Calculated properties

DFT (PBEsol) gives InBa5 (No. 123) (+1% uniaxial strain along [100]) a calculated electronic band gap of 0.00 eV.

hybrid DFT (HSE06) gives GeSi5C6 (No. 115) a calculated electronic band gap of 2.24 eV.

hybrid DFT (HSE06) predicts that B6As5Sb (No. 6) (-3% biaxial strain in the (100) plane) has a calculated electronic band gap of 1.13 eV.

hybrid DFT (HSE06) gives scheelite-type MoSrO4 (No. 88) a calculated electronic band gap of 5.40 eV.

HSE12 predicts that SbAsTe3 (P21/m) (on the lattice of BiAsTe3) has a calculated electronic band gap of 0.60 eV.

hybrid DFT (HSE06) predicts that A15 RhCr3 has a calculated electronic band gap of 0.00 eV. Measurements on RhCr3 (Pm-3n) find a band gap of 0 eV (A15, a metal, no gap).

hybrid DFT (HSE06) predicts that Ba2WTiO6 (Fm-3m) has a calculated electronic band gap of 0.00 eV.

DFT (r2SCAN) predicts that Pd4AuIn (C2/m) (+0.8% biaxial strain in the (001) plane) has a calculated electronic band gap of 0.00 eV.

evGW0@PBEsol predicts that Kr (P63/mmc) has a calculated electronic band gap of 11.88 eV. Experiment gives Kr (Fm-3m) a band gap of 11.6 eV (exciton series limit in absorption and reflection).

hybrid DFT (HSE06) predicts that Co4Mg4CaSr2BaGe8 (No. 139) has a calculated electronic band gap of 0.00 eV.

DD-r2SCANH gives monoclinic ferrocene (C10H10Fe) (at 2 GPa) a calculated electronic band gap of 6.81 eV.

HSEsol gives AuPt (No. 65) a calculated electronic band gap of 0.00 eV. Measurements on Au0.5Pt0.5 (alloy) find a band gap of 0 eV (metallic, no gap).

GW (G0W0 from PBE) predicts that LiH (Fm-3m) has a calculated electronic band gap of 4.81 eV.

hybrid DFT (HSE06) predicts that CdCN2 (No. 14) (on the lattice of HgCN2) has a calculated electronic band gap of 3.67 eV.

DFT (r2SCAN) predicts that Ni4PdCo2Pt (No. 47) (+1% uniaxial strain along [100], other dimensions held) has a calculated electronic band gap of 0.00 eV.

HSE06+D3(BJ) predicts that C6H4S4 (No. 14) (at 4.5 GPa) has a calculated electronic band gap of 1.67 eV.

hybrid DFT (HSE06) predicts that Mg2SeS (No. 115) has a calculated electronic band gap of 3.84 eV.

evGW@r2SCAN gives Zn3Cd2Se5 (No. 119) a calculated electronic band gap of 2.05 eV.

DFT (PBEsol) predicts that ZnHgO2 (No. 166) (-2.4% biaxial strain in the (10-10) plane, other dimensions held) has a calculated electronic band gap of 0.84 eV.

hybrid DFT (HSE06) gives InTlSe (No. 12) (+1.5% biaxial strain in the (001) plane) a calculated electronic band gap of 0.00 eV.

r2SCAN+D4 gives In2SeS (No. 187) (+2% biaxial strain in the (0001) plane, other dimensions held) a calculated electronic band gap of 0.72 eV.

DFT (r2SCAN) gives Au3CoKC6N6 (No. 149) a calculated electronic band gap of 0.00 eV.

N12 predicts that Pb3GeSe4 (No. 12) (remark: doubtful: the gap is so narrow that the bands may be crossed or inverted) has a calculated electronic band gap of 0.03 eV.

DFT (LDA) gives CrIr5 (P-62m) a calculated electronic band gap of 0.00 eV.